Ti3BN [Pmn21] by r2SCAN => cell volume per atom 11.6 Å3/atom
Y2Ti(AsF6)4F6 [C2/m] by r2SCAN => cell volume per atom 13.5 Å3/atom
Pb2MgZn7Sn2O8 [P1], spin polarization neglected by r2SCAN+rVV10 => cell volume per atom 15.4 Å3/atom
SiO2 [I-42d] by r2SCAN => cell volume per atom 14.9 Å3/atom; vs expt.: SiO2 (P3221): volume 12.58 Å³/atom (298 K, diffraction)
Mg4ZnO5 [I4/m] by r2SCAN => cell volume per atom 9.3 Å3/atom
Lu2TiTa2Si4 [P21] by r2SCAN => cell volume per atom 17.1 Å3/atom
Mg2VN3 [P-1] by r2SCAN => cell volume per atom 9.7 Å3/atom
EuIn17SbSe8S9 [P3m1] by r2SCAN+rVV10 => cell volume per atom 31.8 Å3/atom
Co3In6Te [I4/mmm] by r2SCAN => cell volume per atom 20.0 Å3/atom
(As4SeS2)(As4S3) [P1] by r2SCAN+rVV10 => cell volume per atom 27.0 Å3/atom
Ti3TaSn2C3 [P21/m] by r2SCAN => cell volume per atom 14.1 Å3/atom
Mn2Sc3In2Ti4N8 [P-3m1] by r2SCAN => cell volume per atom 11.8 Å3/atom
Cs2La6Ge5Se7 [P-62m] by r2SCAN => cell volume per atom 33.0 Å3/atom
TaI2Cl2 [Immm] by r2SCAN+rVV10 => cell volume per atom 30.1 Å3/atom
Li3Mn4O8 [P43212] by r2SCAN+U => cell volume per atom 9.6 Å3/atom
CaY11Rh6Pt30 [P-3m1] by r2SCAN => cell volume per atom 17.0 Å3/atom
Cu2ScInO4 [P-3m1] by HSE06 => cell volume per atom 13.2 Å3/atom
V3TcO6 [R3] by r2SCAN+U => cell volume per atom 10.3 Å3/atom
CaCo3As8O16 [P-4n2] by r2SCAN+U => cell volume per atom 14.8 Å3/atom
In2Se5 [C2] by rev-vdW-DF2 => cell volume per atom 28.4 Å3/atom
Sr2PbSnTe4 [R-3m] by r2SCAN+rVV10 => cell volume per atom 35.3 Å3/atom
Mg15ZnS16 [Cmm2] by r2SCAN => cell volume per atom 22.5 Å3/atom
Sc2TiWN4 [Pmmn] by r2SCAN => cell volume per atom 10.3 Å3/atom
Ba3Ge2Se2 [P2/c] by r2SCAN => cell volume per atom 36.8 Å3/atom